At the DFT-LDA level, CdZnSSe (Amm2) shows an enthalpy of formation of -0.4 eV atom⁻¹.

According to DFT (PBEsol), TiNbRh4Al2 (Pmm2) has a cell volume per atom of 14 Å3/atom.

According to DFT (PBEsol), BiGaN2 (R-3m, No. 166) has an enthalpy of formation of 0.4 eV atom⁻¹.

According to r2SCAN meta-GGA, B2 AgMg (Pm-3m, No. 221) has a C44 of 55.52 GPa, a Poisson's ratio (Hill) of 0.310, a speed of sound (longitudinal, polycrystalline) of 4.317 km s⁻¹, a polycrystalline transverse sound velocity of 2.265 km s⁻¹ and a ΘD (elastic) of 288.2 K. As measured, it has a C44 of 48 GPa (B2, single crystal, 298 K).

According to DFT-LDA, CuBiF4 (R-3m) has a theoretical direct band gap of 0.832 eV.

According to DFT (PBE), WS3 (P4/nmm) has a cell volume per atom of 33 Å3/atom.

According to DFT (PBE), ordered InP0.5As0.5 (P-4m2, No. 115) (external pressure of 4 GPa) has a volume strain εV of -6.309 %.

According to DFT (PBEsol), Ti6AlSb (P-6m2, No. 187) (external pressure of 7.5 GPa) has a density of states N(E) averaged over approximately EF ± 0.2 eV of 1.001 states/eV per atom.

At the DFT (PBEsol) level, a freestanding sheet of GeInSbTe4 (at the lattice parameters of GeBiSbTe4) (remark: doubtful) shows a CBM depth below vacuum of 4.9 eV.

At the WC level, W4FeNiB4 (C2/m, No. 12) shows a density of states N(E) averaged over approximately EF ± 0.2 eV of 0.385 states/eV per atom.

At the GFN1-xTB (tight binding) level, SbGa3PAs3 (Pm) shows a min. optical phonon freq. at Γ (imag. as negative) of 32.65 cm^-1.

At the DFT (PBEsol) level, Cu12AlZnBi2 (P-6m2, No. 187) shows a density of states N(E) averaged over approximately EF ± 0.4 eV of 0.316 states/eV per atom.

At the DFT (PBE) level, Hf3N4 (Fd-3m) shows an enthalpy of formation of -1.8 eV atom⁻¹.

According to MS2, MnVP2Br2 (Pm, No. 6) has a theoretical band-gap energy of 0.0 eV.

According to r2SCAN meta-GGA, NbMo3Te8 (P-6m2, No. 187) (remark: doubtful: it includes the strain energy of another functional's geometry) has an enthalpy of formation of -0.3 eV atom⁻¹.

At the DFT (PBEsol) level, LuSiGeNbO8 (I-4m2, No. 119) shows a theoretical direct band gap of 3.148 eV.

At the DFT (PBE) level, BC2As (Pmm2, No. 25) shows a density of states N(E) averaged over approximately EF ± 0.2 eV of 0.015 states/eV per atom.

According to DFT (PBE), zinc blende ZnS (-1.2% (001) biaxial strain) has an E(ε) − E(0) of 1.938 meV atom⁻¹ and a mean biaxial stress (tension positive) of -1.107 GPa.

According to DFT (PBEsol), Ti2CN (Cmmm) (+3.6% shear strain between [001] and [100]) has a density of states N(E) averaged over approximately EF ± 0.4 eV of 0.312 states/eV per atom, an E(ε) − E(0) of 7.533 meV atom⁻¹ and a shear stress component of 7.058 GPa.

According to PET-OMat-S (machine-learned potential), MnVP2 (P-3m1, No. 164) has an incompressibility of 146 GPa.

At the PET-MAD-S 1.6 (machine-learned potential) level, W2Mo (P-3m1) (+3% biaxial strain in the (0001) plane) shows a cell volume per atom of 16 Å3/atom.

At the PW91 level, cubic hafnia (Fm-3m, No. 225) shows a theoretical direct band gap of 4.030 eV. Measurements on HfO2 (monoclinic, P21/c) find a smallest direct gap of 5.61 eV (powder, 300 K, diffuse reflectance).

At the DFT (PBEsol) level, L11 NiCu (+1% (0001) biaxial strain) shows an average vF of 3.427 10⁵ m/s, a maximum site-projected spin moment of 0.100 μB, an E(ε) − E(0) of 2.506 meV atom⁻¹ and a mean biaxial stress (tension positive) of 3.809 GPa.

According to DFT (PBEsol), VGeSn (Fdd2, No. 43) has a net spin moment of 0.2 μB per atom.